Computed values

Crystal & Symmetry & Theory & Result & measured \\
\hline
KNaMn2F6 & Cm & r2SCAN+U shifted to the HSE06 gap & static index of refraction (electronic only) 1.46; high-frequency dielectric constant 2.13; real refractive index (589 nm) 1.47; optical anisotropy Δn in the long-wavelength limit 0.004; Δn at 589 nm 0.004; constringence 72 & - \\
Sr2MgIn3Al4 & P-4m2 & r2SCAN & principal component of the electric field gradient at the strontium site 2.04 ×10²¹ V/m²; EFG asymmetry parameter η at the Sr site 0.85; magnitude of the Sr quadrupole coupling constant 15.0 MHz; highest Sr NQR frequency 2.35 MHz; principal component of the electric field gradient at the magnesium site -1.34 ×10²¹ V/m²; EFG asymmetry parameter η at the Mg site 0.00 & - \\
MgInSn2 & P4/mmm & r2SCAN & cell volume per atom 25.1 A^3/atom & - \\
CdTe & - & r2SCAN+rVV10 & stiffness coefficient c11 53.1 GPa; stiffness coefficient c12 37.1 GPa; stiffness coefficient c44 19.4 GPa & C11 = 53.3 GPa (single crystal, 293 K, ultrasonic), C12 = 37.4 GPa (single crystal, 300 K), C44 = 19.6 GPa (zincblende, 77 K) \\
BaCuSeF & P4/nmm & HSE06 & computed band-gap energy 2.55 eV & band gap = 3.0 eV (optical measurement) \\
monoclinic Mg₂Ag₂Zn & C2/m & r2SCAN & lightness in the CIE L*a*b* color space 86; CIELAB a* 0.00; CIELAB b* (+ yellow, − blue) -6; CIELAB chroma 6 & - \\
Zr4PdZn3 & P4/mmm & r2SCAN & orbital-resolved DOS at EF for Zr 4d (eV⁻¹ per Zr atom) 0.71; orbital-resolved DOS at EF for Pd 4d (eV⁻¹ per Pd atom) 0.34; orbital-resolved DOS at EF for Zn 3d (eV⁻¹ per Zn atom) 0.007 & - \\
rhombohedral Bi₂AlCrO₆ & R3 & r2SCAN+U & occupation n_3d per Cr atom 4.1; occupied Cr 3d band center relative to the valence band maximum -2.30 eV; occupation n_2p per O atom 5.1; occupied O 2p band center relative to the valence band maximum -3.29 eV & - \\